DFT results

At the r²SCAN level, magnesium copper indium telluride (MgCuInTe3) (No. 8) shows a theoretical Eg^dir of 0.826 eV. At the rev-vdW-DF2 level, a nanosheet of beta-H2CoO2 (2 layers thick) shows a magnetic moment of 0.60 μB/atom. According to DFT-LDA, a (11-20)-oriented film of intermetallic ZrAuGa (approximately 9 Å thick) has an E_vac − EF of 4.42 eV. According to r²SCAN, Zr substituting for Ba in BaAg2In2 (Cmme) (1 in 6) has a lattice constant a of 6.786 angstrom, a cell length b of 6.721 angstrom, a unit-cell parameter c of 11.54 angstrom and a relative change in volume per atom of -2.639 %. According to GGA-PBEsol, a (100)-oriented film of Ba2OHI (thickness ≈ 12 Å, indices referred to the ordered cell) has a lattice constant a of 4.295 angstrom, a cell length b of 10.50 angstrom and a thickness d from the bottommost to the topmost atom of 9.840 angstrom. At the HSE level, the (101) surface plane of intermetallic Mg2Pd (No. 140) (6.3 Å thick) shows a theoretical band gap Eg of 0.00 eV. At the SevenNet-l3i5 (machine-learned potential) level, perovskite lanthanum indate shows a volume per atom of 14.5 A^3/atom. Experimentally, LaInO3 (Pnma) has a volume of 13.97 Å³/atom (295 K, diffraction). According to rev-vdW-DF2, a Cd atom occupying a vanadium lattice site (Cd_V) in V2Cl3Br3 (No. 189) (1 out of 6) has a N(E) within ~0.4 eV of EF of 0.583 states/eV per atom, a spin polarization ratio near the Fermi energy of 93.16 %, a M_tot per cell of 9.002 Bohr magnetons and a maximum local spin moment of 1.809 Bohr magnetons. At the GGA-PBEsol level, a Lu atom occupying a Sr lattice site (Lu_Sr) in Sr2MgTeO6 (No. 12) (1 out of 6) shows a substitutional energy of 0.46 eV. According to DFT-LDA, the (100) surface plane of intermetallic ZrAg2 (No. 139) (8.8 Å thick) has an E_vac − EF of 4.30 eV. According to vdW-DF3-opt1, the neutral Si vacancy (V_Si) (site 2 of 5) in SnSi5N8 (No. 6) (28-atom supercell, elemental reference states) (remark: doubtful: it includes the strain energy of another functional's geometry) has a formation energy E_f of 7.21 eV. According to rev-vdW-DF2, Sn3S2SeTe3 (No. 146) has a volume per atom of 27.8 A^3/atom. At the DFT-LDA level, the (100) surface plane of CaPtSiGe2 (No. 107) (13.1 Å thick) (remark: doubtful: it includes the strain energy of another functional's geometry) shows a surface energy σ of 1.03 J m⁻². At the DFT-LDA level, the (100) surface plane of CrB-type ScGa (15.8 Å thick) shows an E_vac − EF of 3.72 eV. At the MACE-MPA-0 (machine-learned potential) level, lanthanum chromium oxide (La3CrO) (No. 221) shows a volume per atom of 26.6 A^3/atom. According to TASK, a nanosheet of silicon carbide (No. 160) (3 layers thick) has a hole effective mass mh* harmonically averaged over directions of 0.877 m_e. At the r2SCAN+D3(BJ) level, the (110) surface plane of Cs5H4Br (No. 12) (13.0 Å thick) shows a surface energy σ of 0.27 J m⁻². At the TM level, the (110) surface plane of intermetallic Hf2RhAu3 (No. 99) (7.4 Å thick) shows a N(E) within ~0.2 eV of EF of 0.602 states/eV per atom. At the HSE12s level, the (110) surface plane of cobalt chromate (No. 63) (4.5 Å thick) (remark: doubtful: this k-mesh is coarse for a metal) shows a valence band maximum below the vacuum level of 9.09 eV. According to PET-MAD-S 1.6 (machine-learned potential), intermetallic Sr3LaMgIn3 (No. 160) has a heat of formation of -0.45 eV atom⁻¹. At the r²SCAN level, an Y atom occupying a Ca lattice site (Y_Ca) (10-fold site) in intermetallic Ca5Pt2 (No. 2) (1 out of 20) shows a N(E) within ~0.4 eV of EF of 0.561 states/eV per atom. According to N12-SX, the (11-20) surface plane of yttrium copper selenide (YCuSe2) (No. 156) (8.1 Å thick) has a theoretical Eg^dir of 2.576 eV. At the GGA-PBEsol level, MgHfAgZn (F-43m) (remark: doubtful) shows a N(E) within ~0.4 eV of EF of 0.379 states/eV per atom. According to MS1, Ba2Ca7Se3Te6 (No. 8) (remark: doubtful: it includes the strain energy of another functional's geometry) has a mixing enthalpy with respect to P-3m1 Ca3SeTe2 and P-3m1 Ba3SeTe2 of 32.30 meV/atom.